First-principles data

NbPt3 (P63/mmc) by DFT-HSE06 -> DOS within ~0.4 eV of EF 0.416 states/eV per atom, VRH shear modulus G 111.6 GPa, E_Hill 295.6 GPa, elastic stiffness coefficient c11 480.9 GPa, elastic stiffness coefficient c12 194.7 GPa, elastic stiffness coefficient c13 181.8 GPa
Rh2Ir (Immm) by r2SCAN-L -> DOS within ~0.2 eV of EF 1.140 states/eV per atom, Fermi velocity averaged over the Fermi surface 4.834 10⁵ m/s
NbIrAgPt (Pmmm) by vdW-DF3-opt2 -> DOS within ~0.2 eV of EF 1.078 states/eV per atom, Fermi velocity averaged over the Fermi surface 2.874 10⁵ m/s
OsB (I41md) by rev-vdW-DF2 -> volume per atom 10.4 Å^3/atom
Zr4S7Te (R3m) by HISS -> calculated band gap 1.07 eV
Rb3In2I5 (C2/m) by DFT-r2SCAN -> volume per atom 47.4 Å^3/atom
YSc3S4 (Pm-3m) by DFT-r2SCAN -> volumetric mass density 3.902 g/cc, average nearest-neighbor distance 2.656 Å, a-axis lattice constant 5.311 Å, average nearest-neighbor distance around Sc (CN = 6) 2.656 Å, average nearest-neighbor distance around Y (CN = 6) 2.656 Å
BiAlF6 (R-3) by PET-MAD-S 1.6 (machine-learned potential) (remark: doubtful: it relaxed to a cell whose proportions differ from the given one's by over 8%) -> VRH shear modulus G 21.38 GPa, E_Hill 48.11 GPa, elastic stiffness coefficient c11 45.22 GPa, elastic stiffness coefficient c12 -8.16 GPa, elastic stiffness coefficient c13 18.86 GPa, elastic stiffness coefficient c33 68.59 GPa
Hf4TiS6Se4 (P3m1), -0.5% uniaxial strain along [1-100] by r2SCAN+D3(BJ) -> a-axis lattice constant 3.628 Å, unit cell dimension c 29.90 Å, volumetric mass density 6.169 g/cc, average nearest-neighbor distance 2.547 Å, shortest Se–X distance (X in the first shell) 2.592 Å, distance from selenium to the furthest atom in its first coordination sphere 2.657 Å
CsRbAuCl (F-43m) by DFT-r2SCAN -> hole effective mass (harmonic mean over directions) 1.801 m0
TiSiC2 (R3m), +2% biaxial strain in the (0001) plane by r2SCAN+D3(BJ) -> lowest zone-centre optic mode frequency (negative when imaginary) 95.76 cm⁻¹, one-third of the trace of the high-frequency dielectric tensor 11.91, zero-frequency electronic refractive index (directional average) 3.452
Ga2SbS (C2/m) by DFT-r2SCAN -> volume per atom 20.8 Å^3/atom
Y3ScO6 (R-3) by r2SCAN+D3(BJ) -> εs 12.9
Co4Ni4AsP3 (I4mm), at 10 GPa by PET-OMAD-S (machine-learned potential) -> lowest zone-centre optic mode frequency (negative when imaginary) 79.34 cm⁻¹
La2SeSO6Cl2 (Pm) by DFT-r2SCAN -> formation energy from the elements -2.29 eV/atom
Ge5Si2C (Cmm2), at 8 GPa by AM05 -> DOS within ~0.2 eV of EF 0.065 states/eV per atom
Mg6NPSb2 (Fm-3m) by DFT-r2SCAN -> electron effective mass m* 0.20 m0
InSeI (C2/m) by HSE06+D3 -> volumetric mass density 4.843 g/cc, average nearest-neighbor distance 2.645 Å, cell length b 4.177 Å, unit cell dimension c 7.473 Å, β angle of the conventional unit cell 118.3 °, average distance from the In site to its 4 nearest neighbors 2.654 Å; vs observed: InSeI (tetragonal, I41/a): density = 4.69 g/cm³ (experimental density, not X-ray)
kesterite-type Cu2ZnGeS4 by r2SCAN+rVV10 -> formation energy from the elements -0.62 eV/atom
Mg6ZrTe8 (Fm-3m) by TASK -> calculated band gap 1.55 eV
Sr2La2Ag2Se5S (C2/m) by PBEsol+D3(BJ) (remark: doubtful: it includes the strain energy of another functional's geometry) -> formation energy from the elements -1.59 eV/atom
SnO2 (Pbca) by DFT-HSE06 -> calculated minimum direct energy gap 2.585 eV; vs observed: SnO2 (P42/mnm): band gap = 3.6 eV (300 K, optical)
Ga4B2As3Sb3 (P3m1), +1% biaxial strain in the (0001) plane by DFT-PBEsol -> energy relative to the unstrained structure 1.850 meV atom⁻¹, ⟨σ∥⟩ (tension positive) 1.320 GPa
ZnScSe2 (P4/mmm), on the lattice of MgScSe2 by DFT-PBEsol -> DOS within ~0.2 eV of EF 0.423 states/eV per atom, Fermi velocity averaged over the Fermi surface 6.370 10⁵ m/s, directionally averaged bare plasma frequency 4.981 eV, ab-plane unscreened plasma frequency 5.279 eV, Drude plasma energy ħω_p along the c axis 4.322 eV, product of resistivity and electron mean free path, averaged over directions 13.98 10⁻¹⁶ Ω m²
AgAl4 (R-3m), -2% uniaxial strain along [11-20] by DFT-PBEsol -> lowest zone-centre optic mode frequency (negative when imaginary) 72.08 cm⁻¹
CsCuCdSe2 (Cmme) by DFT-r2SCAN (remark: without LO-TO splitting) -> highest optical phonon frequency at Γ 306 cm⁻¹
TiZrC2 (R-3m) by DFT-HSE06 (remark: without LO-TO splitting) -> highest optical phonon frequency at Γ 714 cm⁻¹
Cs4SnPb3Sb4 (P3m1) by DFT-r2SCAN -> formation energy from the elements -0.45 eV/atom
Mg2CdNd (Fm-3m) by MACE-MPA-0 (machine-learned potential) -> VRH shear modulus G 28.19 GPa, E_Hill 69.01 GPa, elastic stiffness coefficient c11 69.22 GPa, elastic stiffness coefficient c12 27.90 GPa, elastic stiffness coefficient c44 34.72 GPa, maximum phonon frequency at Γ (simulation cell) 213.0 cm⁻¹
In2AlGaB2P6 (P1) by DFT-PBEsol (remark: doubtful) -> one-third of the trace of the high-frequency dielectric tensor 11.21, zero-frequency electronic refractive index (directional average) 3.349
YIr3B2 (P6/mmm) by DFT-r2SCAN -> a-axis lattice constant 5.449 Å, unit cell dimension c 3.119 Å, volumetric mass density 14.23 g/cc, average nearest-neighbor distance 2.366 Å
LiZrIrGe (F-43m) by DFT-HSE06 -> lowest zone-centre optic mode frequency (negative when imaginary) 164.9 cm⁻¹